First-principles data

Within DFT-PBE, FeRh2Sc (P4/mmm) is found to have a largest site-resolved magnetic moment of 3.29 μ_B, a saturation magnetisation μ_0M_s of 0.00 T, an abs((N_↑ − N_↓)/(N_↑ + N_↓)) at E_F of 0.0 % and an E(lowest non-FM order) − E(FM) of -20 meV per magnetic atom.
Within DFT-r2SCAN, CdGeN2 (I-42d) is found to have a magnetic moment of 0.0 μ_B/atom.
BrCNO (Cmc2_1) was studied in HSE06+D3, where its formation enthalpy equals 0.0 eV/atom.
β-C2CdO4 (gap: HSE06, wavelength: 589, thickness: 500) was studied in r2SCAN with independent particles and HSE06's gap, where absorption reaches 1 per μm (remark: by direct transitions alone, 0.09 eV above the indirect gap), where its photon energy at α = 1 × 10⁴ cm⁻¹ equals 5.22 eV.
Within DFT-r2SCAN, CaGeHg (P6_3mc) is found to have a bulk elastic modulus of 55 GPa.
CrLi2O3 (R3m) was studied in r2SCAN+U, where its formation enthalpy equals -2.1 eV/atom.
Br4MnRb (R-3) was studied in DFT-PBE, where its largest site-resolved magnetic moment equals 3.60 μ_B, its saturation magnetisation μ_0M_s equals 0.22 T and its E(lowest non-FM order) − E(FM) equals 53 meV per magnetic atom.
Cl9Fe2Rb3 (P6_3mc) was studied in r2SCAN+U+rVV10, where its largest site-resolved magnetic moment equals 3.97 μ_B, its saturation magnetisation μ_0M_s equals 0.00 T and its E(lowest non-FM order) − E(FM) equals -74 meV per magnetic atom.
Cl7MnP (P6_3) was studied in r2SCAN+U, where its formation enthalpy equals -1.0 eV/atom.
Within DFT-PBE, Ce2OsAl3 (R-3m) is found to have a magnetic moment of 0.0 μ_B/atom.
Within HSEsol, Cl9K3W2 (P6_3/m) is found to have a volume per atom of 26 Å^3/atom. Experiment gives it a volume of 25.86 Å³/atom (diffraction).
KScSe2 (R-3m) was studied in r2SCAN+rVV10, where its formation enthalpy equals -1.9 eV/atom.
BiLaLu2O6 (Pmc2_1) was studied in DFT-r2SCAN, where its formation enthalpy equals -3.2 eV/atom.
F5LiW (P4/n) was studied in r2SCAN+U, where its magnetic moment equals 0.0 μ_B/atom.
Within DFT-HSE06, K2MnS2 (Ibam) is found to have a theoretical electronic band gap of 3.5 eV.
Ni2O6Pt (P-31m) was studied in DFT-HSE06, where its theoretical minimum direct band gap equals 2.39 eV.
Within DFT-r2SCAN, Cs2CuFeH6 (P-3m1) is found to have a density of 4.11 g/cm³, an energy above the lowest-energy combination of other phases of 2 meV atom⁻¹ and an atomisation energy per atom of 2.55 eV/atom.
Cu2MgS2 (Ibam) was studied in HSEsol, where its theoretical minimum direct band gap equals 1.41 eV, its density equals 4.05 g/cm³ and its energy above the lowest-energy combination of other phases equals 115 meV atom⁻¹.
Within r2SCAN+U, BeF7RbTi (P3) is found to have a theoretical electronic band gap of 5.5 eV.
Mn3Fe2Se6 (C222) was studied in DFT-r2SCAN, where its largest site-resolved magnetic moment equals 4.11 μ_B, its saturation magnetisation μ_0M_s equals 0.22 T and its E(lowest non-FM order) − E(FM) equals -310 meV per magnetic atom.
CI2OPt (P-1) was studied in r2SCAN+D4, where its volume per atom equals 30 Å^3/atom.
Within r2SCAN+rVV10, HgNa2Se4Sn (I-4) is found to have a density of 4.74 g/cm³ and an atomisation energy per atom of 2.89 eV/atom.
Within HSEsol, BaLa2Se4 (C2/m) is found to have a magnetic moment of 0.0 μ_B/atom.
N2SnSr (Pna2_1) was studied in DFT-HSE06, where its theoretical minimum direct band gap equals 2.42 eV.
O5Pb2W (C2/m) was studied in DFT-PBE, where its volume per atom equals 19 Å^3/atom.
NaNbO8V2 (Pmn2_1) was studied in r2SCAN+rVV10, where its G equals 19 GPa and its Young's modulus equals 51 GPa.
CSiTi2 (P6_3/mmc) was studied in DFT-r2SCAN, where its magnetic moment equals 0.0 μ_B/atom.
Within DFT-PBEsol, B2MnW2 (P4/mbm) is found to have a formation enthalpy of -0.4 eV/atom.
Within DFT-r2SCAN, Ge4Mn8Sc (P6/mmm) is found to have a largest site-resolved magnetic moment of 3.73 μ_B, a saturation magnetisation μ_0M_s of 0.00 T, an abs((N_↑ − N_↓)/(N_↑ + N_↓)) at E_F of 0.0 % and an E(lowest non-FM order) − E(FM) of -105 meV per magnetic atom.
Within r2SCAN+rVV10, Rb(HF)F·H2O (Pc) is found to have a formation enthalpy of -1.8 eV/atom.
Within r2SCAN+rVV10, CsMgSe2TeY (Cmcm) is found to have a volume per atom of 34 Å^3/atom.
Within r2SCAN+rVV10, Cl3Cu3Hg2S2 (C2/m) is found to have a magnetic moment of 0.0 μ_B/atom.